| Formula | Symmetry | expt. | Theory | Volume [Å³ per atom] |
|---|---|---|---|---|
| monoclinic Gd₄BC₂Br₃ | P2₁/m, monoclinic | volume = 21.02 Å³/atom (diffraction) | r²SCAN | 21.4 |